{"formula": "Lu2RuNi3", "sg": "R-3m", "xc": "TM", "mean density of states in a window of roughly ±0.2 eV centred on EF [states/eV per atom]": 0.966}
{"formula": "Mn2As", "sg": "P4/nmm", "observed": "ordered moment 3.5 μB (tetragonal, for Mn, 290 K, Mn II site)", "xc": "optB88-vdW+SOC", "mean density of states in a window of roughly ±0.2 eV centred on EF [states/eV per atom]": 1.029, "largest atomic spin magnetic moment [μ_B]": 3.393, "maximum on-site orbital magnetic moment (absolute value) [μ_B]": 0.022}
{"formula": "CdCN2", "sg": "R-3m", "xc": "r2SCAN+SOC", "mean density of states in a window of roughly ±0.2 eV centred on EF [states/eV per atom]": 0.135}
{"formula": "D019 Fe3Sn", "sg": "P63/mmc", "observed": "ordered moment 2.27 μB (single crystal, for Fe, 2 K, SQUID saturation magnetisation per Fe)", "xc": "DFT-LDA", "mean density of states in a window of roughly ±0.2 eV centred on EF [states/eV per atom]": 0.897, "spin polarisation near the Fermi level [%]": -42.28, "largest atomic spin magnetic moment [μ_B]": 2.018}